{"formula": "C4H3BrN2", "sg": "P21/c", "xc": "r2SCAN+D3(BJ)", "volume per atom [Å3/atom]": 12.1, "expt.": "volume 12.61 Å³/atom (193 K, diffraction)"}
{"formula": "Rh-In-Sn compound Rh2In2Sn", "sg": "P-3m1", "xc": "r2SCAN+SOC", "volume per atom [Å3/atom]": 19.1}